Computed values

crystal; space group; case; functional; remark; result; lab value
In4S5Se; C2; +1% uniaxial strain along [100], other dimensions held; LDA; without LO-TO splitting; maximum zone-center phonon frequency (no LO-TO splitting) 330 cm^-1; -
Fe4Co3Ni; Im-3m; +1% uniaxial strain along [111]; MEAM (force field); -; "E(ε) − E(0) 1.267 meV atom⁻¹; uniaxial tensile stress (negative in compression) 3.451 GPa"; -
MnIr3; P63/mmc; -; GGA-PBEsol; not the ground state; volume 13.4 Å^3/atom; -
LaPdSb2 (lanthanum palladium antimonide); P4/nmm; -; MACE-MPA-0 (machine-learned potential); -; E_form -0.91 eV per atom; -
W2MoReS8; Pmm2; +1.5% biaxial strain in the (010) plane; PBE+D3(BJ); -; volume 17.7 Å^3/atom; -
BVCSn; P3m1; -; PET-OMat-S (machine-learned potential); -; "G_VRH 32.08 GPa; polycrystalline Young's modulus (Hill) 85.98 GPa; elastic stiffness constant C11 303.6 GPa; elastic stiffness constant C12 115.3 GPa; elastic stiffness constant C13 17.03 GPa; elastic stiffness constant C33 87.57 GPa"; -
RhPtPb4 intermetallic; Cmme; -; MACE-MPA-0 (machine-learned potential); -; "G_VRH 20.38 GPa; polycrystalline Young's modulus (Hill) 55.85 GPa; Voigt-Reuss-Hill Poisson ratio ν_VRH 0.370; v_L (polycrystal) 2.742 km/s; polycrystalline transverse sound velocity 1.244 km/s; Debye temperature from elastic wave velocities 145.4 K"; -
Dy4Rh6CoSi6 (dysprosium rhodium cobalt silicide); Im-3m; -; GGA-PBE; -; E_form -0.94 eV per atom; -
PtSnSe; P213; -; GGA-PBE; -; volume 21.5 Å^3/atom; -
Ca3ZnO4; Pm-3m; -; GGA-PBE; -; "polycrystalline transverse sound velocity 4.327 km/s; Debye temperature from elastic wave velocities 603.2 K"; -
ordered W0.5Mo0.5O3; Cmm2; +1.5% [001] uniaxial strain; GGA-PBEsol; doubtful; m_e* 0.35 m₀; -
BiAs5Se2Te7; -; sheet; r²SCAN; -; "mean nearest-neighbour (NN) spacing 2.685 Å; thickness excluding van der Waals radii 7.505 Å; a-axis length 4.047 Å; b 21.27 Å; ⟨d_NN⟩ (As site, 6-fold coordination) 2.916 Å"; -
YLuTa2O8 (yttrium lutetium tantalum oxide); C2; (001)-plane biaxial strain: +2.4%; GGA-PBE; -; "hole effective mass m_h* harmonically averaged over directions 1.848 m₀; E(ε) − E(0) 8.466 meV atom⁻¹; average of the two in-plane principal stresses (tension taken as positive) 4.377 GPa"; -
ordered InSb0.5As0.5; Cm; atomic ordering with Cm symmetry; PBE+D3(BJ); doubtful: it includes the strain energy of another functional's geometry; E_form -0.11 eV per atom; -
anatase TiO2; I41/amd; -1% biaxial strain in the (001) plane; GFN1-xTB (tight binding); without LO-TO splitting; maximum zone-center phonon frequency (no LO-TO splitting) 559 cm^-1; unstrained TiO2 (anatase, I41/amd): highest zone-centre phonon = 639 cm⁻¹ (powder, Raman)
KFeZr2O6 (potassium iron zirconium oxide); Amm2; -; GGA-PBEsol; not the ground state; volume 14.0 Å^3/atom; -
SnGe3Si2N8; Pm; applied [001]–[010] shear of +3%; GGA-PBE; -; m_e* 0.30 m₀; -
NaCaLaBr6; P312; -; PET-MAD-S 1.6 (machine-learned potential); -; bulk modulus K 24 GPa; -
WS2 (tungsten sulfide); P-3m1; -; GFN1-xTB (tight binding); -; "density of states within about 0.2 eV of the Fermi energy 0.381 states/eV per atom; Fermi-surface average of v_F 4.401 10⁵ m/s; G_VRH 39.79 GPa; polycrystalline Young's modulus (Hill) 98.28 GPa; total energy per atom referenced to the 2H (trigonal prismatic) polymorph 262.3 meV atom⁻¹; Voigt-Reuss-Hill Poisson ratio ν_VRH 0.235"; WS2 (P63/mmc): Young's modulus = 302.4 GPa (monolayer)
TaNbP2; Pmc21; -; revPBE; doubtful: it includes the strain energy of another functional's geometry; E_form -0.23 eV per atom; -
SrAl2Si2 (strontium aluminum silicide); P-3m1; -; PET-OMat-S (machine-learned potential); -; E_form -0.28 eV per atom; -
KI (potassium iodide); Fm-3m; -; r²SCAN; -; volume 44.5 Å^3/atom; volume = 43.78 Å³/atom (diffraction)
Sr2CuO2Br2; I4/mmm; -; PBE+D4; -; calculated band gap 0.00 eV; -
Au2MgSiS4; I-42m; at 4 GPa; GGA-PBEsol; -; hole effective mass m_h* harmonically averaged over directions 0.323 m₀; -
GeCrTe3; -; sheet, +0.8% in-plane biaxial strain; MACE-MPA-0+D3(BJ) (machine-learned potential); -; "E(ε) − E(0) 1.154 meV atom⁻¹; average in-plane stress (tensile positive) 0.559 N/m"; -
Ba2FeMoSe6; I4/m; -; GGA-PBEsol; doubtful; volume 24.4 Å^3/atom; -
NiAs-type NbS; P63/mmc; (0001)-plane biaxial strain: +1%; MS2; -; volume 15.6 Å^3/atom; unstrained NbS (P63/mmc): volume = 15.42 Å³/atom (diffraction)
2H-SnS2; P-3m1; -1% uniaxial strain along [1-100]; PBEsol+D3; -; volume 21.8 Å^3/atom; -
Cu6InBi intermetallic; Pmm2; (001)-plane biaxial strain: -1.5%; GGA-PBE; -; "a-axis length 4.199 Å; b 5.592 Å; lattice parameter c 5.265 Å; density 9.469 g cm⁻³; mean nearest-neighbour (NN) spacing 2.601 Å; minimum first-shell distance around Cu 2.503 Å"; -
Sn2GeSeTe2; P3m1; -; SevenNet-0 (machine-learned potential); -; E_form -0.28 eV per atom; -
KTiPCl; R3m; -4.5% uniaxial strain along [0001]; GGA-PBEsol; -; "a-axis length 3.755 Å; lattice parameter c 21.02 Å; density 2.976 g cm⁻³; mean nearest-neighbour (NN) spacing 2.652 Å; minimum first-shell distance around Cl 2.731 Å; d_max from Cl to its first coordination shell 2.731 Å"; -
CuMgSe2 (copper magnesium selenide); R3m; -; PET-OMat-S (machine-learned potential); -; volume 23.8 Å^3/atom; -